Computed values

crystal & symmetry & system & method & computed E_g [eV] & observed \\
\hline
BiCd₂ & P6₃/mmc & P = 6 GPa & PBE+SOC & 0.00 & - \\
ZrPtS4 & P2/m & -1% biaxial strain in the (100) plane & PBE+rVV10L & 0.54 & - \\
Au₂KO₄Rb & Amm2 & - & HSE06@PBE & 3.29 & - \\
millerite (NiS) & - & ε_biax = +2% in the (0001) plane & RPBE & 0.00 & unstrained NiS (hexagonal NiAs-type, low-temperature phase, P63/mmc): band gap 0.15 eV (single crystal, optical reflectivity) \\
Sr2ScS3F & I4mm & - & HSE & 2.94 & - \\
BeO & P42/mnm & +2% biaxial strain in the (001) plane, other dimensions held & r²SCAN & 7.74 & unstrained BeO (wurtzite, P63mc): band gap 10.6 eV \\
BiCa₂O₆Ta & I4/m & P = 10 GPa & HSE06@PBE & 3.55 & - \\
CuS₂Sc & P3m1 & P = 3 GPa & r2SCANh & 1.73 & CuS2Sc (P3m1) at ambient pressure: band gap 2.05 eV (powder, diffuse reflection spectroscopy) \\
2H-AgGaO2 & P63/mmc & -2.4% biaxial strain in the (0001) plane & HSE06@PBE & 1.79 & unstrained AgGaO2 (3-layer polytype, R-3m): band gap 2.5 eV (powder, diffuse reflectance) \\
Nb3WPd4Si4 & Pm & - & rSCAN & 0.00 & - \\
Y2InN3 & P-3m1 & at 10 GPa & GW (G₀W₀@LDA) & 2.16 & - \\
GaInN2 & R-3m & - & GGA-PBEsol & 0.34 & In0.5Ga0.5N (alloy, wurtzite, P63mc): band gap 1.75 eV (film, 295 K, optical absorption) \\